Compound & Symmetry & System & Functional & Result & experimental value \\
\hline
In₆AlP₃Sb₄ & R3m & at 0.5 GPa & GGA-PBEsol & wavenumber of the lowest-lying optical phonon at the Brillouin zone centre (negative if imaginary) 21.71 1/cm & - \\
Cs2AgInCl6 & Fm-3m & on the lattice of Cs2AgInBr6 & PET-OMAD-S (machine-learned potential) & wavenumber of the lowest-lying optical phonon at the Brillouin zone centre (negative if imaginary) 26.29 1/cm & - \\
matlockite-type SrFBr & - & -3% uniaxial strain along [110], other dimensions held & GGA-PBE & wavenumber of the lowest-lying optical phonon at the Brillouin zone centre (negative if imaginary) 84.96 1/cm; average high-frequency dielectric constant 3.214; long-wavelength index of refraction (isotropic average) 1.793 & unstrained SrFBr (P4/nmm): refractive index 1.728 (powder, at 589 nm, in the basal plane, grain immersion in white light) \\
MgCd₂Hg₃S₆ (magnesium cadmium mercury sulfide) & P3m1 & - & SevenNet-l3i5 (machine-learned potential) & wavenumber of the lowest-lying optical phonon at the Brillouin zone centre (negative if imaginary) 18.81 1/cm & - \\
beta-Si3N4 & P63/m & - & GGA-PBEsol & wavenumber of the lowest-lying optical phonon at the Brillouin zone centre (negative if imaginary) 174.0 1/cm; average high-frequency dielectric constant 4.311 & electronic permittivity 4 \\
InNbS₄ (indium niobium sulfide) & I4̄ & - & MACE-MPA-0 (machine-learned potential) & wavenumber of the lowest-lying optical phonon at the Brillouin zone centre (negative if imaginary) 61.98 1/cm & - \\
h-MgO & - & +1.5% uniaxial strain along [0001] & GGA-PBE & wavenumber of the lowest-lying optical phonon at the Brillouin zone centre (negative if imaginary) 283.4 1/cm; average high-frequency dielectric constant 2.989 & unstrained MgO (Fm-3m): electronic permittivity 2.945 \\
AlB2-type NbB₂ & P6/mmm & +2.4% biaxial strain in the (0001) plane & PET-OMAD-S (machine-learned potential) & wavenumber of the lowest-lying optical phonon at the Brillouin zone centre (negative if imaginary) 398.5 1/cm & - \\
KBiRu₂O₆ (potassium bismuth ruthenium oxide) & P4/mmm & - & MACE-MPA-0 (machine-learned potential) & wavenumber of the lowest-lying optical phonon at the Brillouin zone centre (negative if imaginary) -113.3 1/cm & - \\
Be3CdS2Se2 & R3m & - & PET-OMat-S (machine-learned potential) & wavenumber of the lowest-lying optical phonon at the Brillouin zone centre (negative if imaginary) 42.02 1/cm & - \\
NbZr2Al3N6 & P3m1 & - & MACE-MPA-0 (machine-learned potential) & wavenumber of the lowest-lying optical phonon at the Brillouin zone centre (negative if imaginary) 73.11 1/cm & - \\
CdI2-type HfSe₂ & - & - & DFT-LDA & wavenumber of the lowest-lying optical phonon at the Brillouin zone centre (negative if imaginary) 95.59 1/cm & - \\
CuSO4 & F-43m & - & GGA-PBE & wavenumber of the lowest-lying optical phonon at the Brillouin zone centre (negative if imaginary) -134.1 1/cm & - \\
Co₂HfSi₂ (cobalt hafnium silicide) & I4/mmm & +2.4% uniaxial strain along [001], other dimensions held & PET-OMAD-S (machine-learned potential) & wavenumber of the lowest-lying optical phonon at the Brillouin zone centre (negative if imaginary) 135.0 1/cm & - \\
CrMoO₆ (chromium molybdenum oxide) & P4/mmm & - & CHGNet 0.3.0 (machine-learned potential) & wavenumber of the lowest-lying optical phonon at the Brillouin zone centre (negative if imaginary) -256.8 1/cm & - \\
InGaAl₂N₄ (indium gallium aluminum nitride) & I4̄ & -2.4% uniaxial strain along [100] & r2SCAN+D3(BJ)-ATM & wavenumber of the lowest-lying optical phonon at the Brillouin zone centre (negative if imaginary) 180.3 1/cm; average high-frequency dielectric constant 5.156; long-wavelength index of refraction (isotropic average) 2.271 & - \\